First-principles data

## beta-NaFeO2-type MgSiN₂, ε_[010] = +2.4%, uniaxial
PBEsol results
volume: 10.7 Å^3/atom

## KNaNiF₄ [Fmm2], under 7.5 GPa
PET-OMat-S (machine-learned potential) results
volume: 13.0 Å^3/atom

## InSc₂AlO₆ [R3], (0001) biaxial strain, ε = +1%
LDA results
volume: 10.8 Å^3/atom

## Cu2O [Pn-3m]
r2SCAN results
volume: 12.8 Å^3/atom
measured: volume 12.96 Å³/atom (diffraction)

## W [Im-3m], +1% biaxial strain in the (001) plane
spline MEAM (force field) results
volume: 16.4 Å^3/atom
measured: unstrained W (Im-3m): volume 15.85 Å³/atom (298 K, diffraction)

## HfTiZr₂O₈ [I4̄2m]
PBEsol results
volume: 10.9 Å^3/atom

## SnMgO₂ [P4mm]
PBE+D3(BJ) results
volume: 17.1 Å^3/atom

## ordered Zr₀.₂₅Ti₀.₇₅N [Pm3̄m]
PBEsol results
volume: 10.0 Å^3/atom